Pb3SSeTe (11-20) (No. 156), 6.4 Å film; DFT (PBEsol); electron affinity 3.97 eV
wurtzite indium phosphide (10-10), 14.6 Å film; DFT (PBEsol); electron affinity 4.28 eV; vs experimental value: InP (F-43m): electron affinity = 4.4 eV (300 K)
w-boron nitride (10-10), 6.6 Å film; DFT (PBE); electron affinity 1.12 eV; vs experimental value: BN (cubic, F-43m): electron affinity = -0.3 eV
ordered Hg0.75Zn0.25Se0.5Te0.5 (010) (No. 8), 8.7 Å film; DFT (PBEsol); electron affinity 4.38 eV
ordered Mg0.5Zn0.5O (100) (No. 59), 6.1 Å film; DFT (PBE) (remark: doubtful: the cells may differ in a second way, such as a distortion that only some of them made, so their differences needn't come from the stated change); electron affinity 2.77 eV
ordered Sn0.5Si0.5O2 (100) (No. 31), 4.4 Å film; HSE06@PBE; electron affinity 6.77 eV
PbSiGe2 (11-20) (No. 156), 4.2 Å film; DFT (PBEsol); electron affinity 4.49 eV
Ag2S (Cmcm), (010) surface, 6.9 Å film; DFT (PBEsol); electron affinity 4.24 eV; vs experimental value: Ag2S (P21/c): electron affinity = 3.66 eV
Y3AlO6 (010) (No. 8), 3.5 Å film; revPBE; electron affinity 1.63 eV
GaAl2P3 (010) (No. 44), 17.4 Å film; PBE+D3(BJ); electron affinity 4.39 eV
ordered Sc0.5Al0.5N (11-20) (No. 166), 9.2 Å film; DFT (PBE); electron affinity 2.81 eV
KNa2Cl3 (010) (No. 71), 11.8 Å film; HSE06 hybrid DFT; electron affinity 1.18 eV
ordered NaBr0.5Cl0.5 (110) (No. 123), 5.8 Å film; PBE0@PBE; electron affinity 1.35 eV
ordered Hf0.75Zr0.25Se2, 2D sheet; HSE06 hybrid DFT; electron affinity 4.85 eV
Ge3SSeTe (010) (No. 8), 8.0 Å film; DFT (PBE); electron affinity 4.18 eV
CrI3 (chromium triiodide), 2D sheet; DFT (PBE); electron affinity 4.50 eV
sphalerite-type cadmium selenide (110), 6.5 Å film; DFT (PBEsol); electron affinity 4.16 eV; vs experimental value: CdSe (P63mc): electron affinity = 4.95 eV (approximate value)
ordered ZnS0.8Te0.2 (100) (No. 119), 7.8 Å film; HSEsol (remark: doubtful: the cells may differ in a second way, such as a distortion that only some of them made, so their differences needn't come from the stated change); electron affinity 3.25 eV
ordered In0.5Ga0.5Sb (11-20) (No. 156), 4.5 Å film; HSEsol; electron affinity 3.66 eV
CaF2 (Fm-3m), (111) surface, 12.6 Å film; r2SCAN+D4; electron affinity 0.88 eV
BiAsSeTe2 (No. 160), 2D sheet, 1 layer; PBE+D3(BJ); electron affinity 4.38 eV
MgGeO2 (001) (No. 62), 5.0 Å film; r2SCAN meta-GGA; electron affinity 2.89 eV
Rh2O3(II)-type alumina (100), 10.6 Å film; HSE06 hybrid DFT; electron affinity 1.64 eV; vs experimental value: Al2O3 (phase not stated): electron affinity = 1.92 eV
GaSe (P-6m2), sheet, 4 layers; PBE+D3(BJ); electron affinity 4.06 eV; vs experimental value: GaSe (phase not stated): electron affinity = 3.35 eV
Ga3SbAs2 (P3m1), (11-20) surface, 4.2 Å film; DFT (PBE); electron affinity 3.82 eV
In3PAs2 (11-20) (No. 156), 6.5 Å film; AM05; electron affinity 4.31 eV
cubic zinc sulfide (110), 3.8 Å film; PBEsol+D3; electron affinity 3.26 eV; vs experimental value: electron affinity = 3.8 eV ((110) face, photoemission ionisation energy minus band gap)
AsSbSe2Te (No. 160), 2D sheet, 2 layers; r2SCAN+D3(BJ) (remark: doubtful); electron affinity 4.76 eV
NaTaO3 (Cmcm), (100) surface, 7.2 Å film; DFT (PBEsol); electron affinity 3.47 eV
α-NaFeO2-type potassium bismuth sulfide (11-20), 4.2 Å film; PBEsol+D3(BJ); electron affinity 2.04 eV
InAl2Se2S, sheet; HSE06@PBE (remark: doubtful); electron affinity 3.57 eV
YNbO4 (yttrium niobate) (No. 4), (100) slab, 15.6 Å film; DFT (PBE); electron affinity 3.91 eV